Simulation summary

With GGA-PBEsol, we obtain for CoNi3Si8 (Pmmm) (+0.75% biaxial strain in the (001) plane) a volume of 12.9 Å³/atom.

Calculations on CuMgO6Zn4 (P3m1) (-1.5% biaxial strain in the (0001) plane) with GGA-PBE yield a volume of 12.1 Å³/atom.

Calculations on GeO8Sn3 (Cmmm) (-2% uniaxial strain along [001]) with GGA-PBE yield a volume of 11.8 Å³/atom.

In experiments on unstrained NiSc (Pm-3m), the volume is 15.94 Å³/atom (diffraction). With MACE-MPA-0 (machine-learned potential), we obtain for NiSc (Pm-3m) (+1.5% biaxial strain in the (001) plane) a volume of 16.3 Å³/atom.

Calculations on YScTaNbO8 (P2) with GGA-PBEsol yield a volume of 12.0 Å³/atom.

Experiment gives Ba2Sb2Zn (Ibam) a volume of 35.37 Å³/atom (200 K, diffraction). With PET-MAD-S 1.6+D3(BJ) (machine-learned potential), we obtain for Ba2Sb2Zn (Ibam) a volume of 35.0 Å³/atom.

Measurements on unstrained Nb (Im-3m) find a volume of 17.98 Å³/atom (diffraction). With GGA-PBE, we obtain for bcc Nb (+0.75% biaxial strain in the (001) plane) a volume of 18.2 Å³/atom.

Calculations on GeInScSe4 (I-4m2) with MACE-MPA-0 (machine-learned potential) yield a volume of 24.7 Å³/atom.

With GGA-PBEsol, we obtain for Ag3Li2 (I4/mmm) (+2.4% biaxial strain in the (001) plane) a volume of 15.8 Å³/atom.

As measured, CSi (P63mc) has a volume of 10.36 Å³/atom (6-layer polytype, diffraction). Calculations on 6H-CSi with GGA-PBEsol yield a volume of 10.3 Å³/atom.

Calculations on Li2NbO8V3 (R-3m) with MACE-MPA-0 (machine-learned potential) yield a volume of 11.4 Å³/atom.

With GGA-PBE, we obtain for LaO6Sc2Y (R32) a volume of 13.1 Å³/atom.

Calculations on TiMo6Al (Pm-3) (-1.5% uniaxial strain along [111]) with PET-OMat-S (machine-learned potential) yield a volume of 15.6 Å³/atom.

Calculations on Mg3Zn5O8 (Imm2) with CHGNet 0.3.0+D3(BJ) (machine-learned potential) yield a volume of 12.5 Å³/atom.

With r2SCAN+D3(BJ), we obtain for In2SeTe (R3m) (at 4 GPa) a volume of 29.2 Å³/atom.

Experiment gives SY (Fm-3m) a volume of 20.65 Å³/atom (diffraction). With AM05, we obtain for B1 SY a volume of 20.4 Å³/atom.

Calculations on GeO8SiZn4 (I-4) (+1.5% uniaxial strain along [001]) with SevenNet-l3i5+D3(BJ) (machine-learned potential) yield a volume of 12.0 Å³/atom.

With r2SCAN+D4+SOC, we obtain for cubic double perovskite MgO6Sr2Te (Fm-3m) a volume of 12.3 Å³/atom.

Calculations on Heusler Co2GeMn with r²SCAN yield a volume of 11.5 Å³/atom.

With GGA-PBEsol, we obtain for HfO12Pb4Sn2Zr (Amm2) (-1% biaxial strain in the (100) plane) a volume of 13.8 Å³/atom.

With PW91, we obtain for ZrHfN2 (P-6m2) a volume of 11.9 Å³/atom.

Calculations on VWMoSi6 (Fmm2) with MACE-MPA-0 (machine-learned potential) yield a volume of 13.3 Å³/atom.

Calculations on CoPdSi2 (P2_1) (+1.2% uniaxial strain along [100]) with DFT-LDA yield a volume of 12.0 Å³/atom.

Experimentally, As2GeK2 (Ibam) has a volume of 30.58 Å³/atom (diffraction). Calculations on As2GeK2 (Ibam) with GGA-PBEsol yield a volume of 30.2 Å³/atom.

With GGA-PBEsol, we obtain for Si2TaZr (Pmmn) a volume of 16.7 Å³/atom.

With MACE-MPA-0+D3(BJ) (machine-learned potential), we obtain for AlGa7N8 (Cm) (-0.5% uniaxial strain along [010]) a volume of 11.3 Å³/atom.

Calculations on MnS4Ti (P2_1/c) with MACE-MPA-0 (machine-learned potential) yield a volume of 16.3 Å³/atom.

Calculations on cubic Br3CsSn (Pm-3m) with GGA-PBE yield a volume of 41.2 Å³/atom.

Calculations on HfPb (Pm-3m) with GGA-PBE yield a volume of 23.8 Å³/atom.

Calculations on Cd3Na2Te4 (P-43m) (at 1.5 GPa) with rSCAN yield a volume of 33.0 Å³/atom.

As measured, unstrained CsO (Immm) has a volume of 26.11 Å³/atom (diffraction). With PET-OMat-S (machine-learned potential), we obtain for CsO (Immm) (+1% uniaxial strain along [001]) a volume of 27.6 Å³/atom.

Experiment gives LaS (Fm-3m) at ambient pressure a volume of 25.08 Å³/atom (diffraction). With r2SCAN+D4, we obtain for B1 LaS (at 2 GPa) a volume of 24.7 Å³/atom.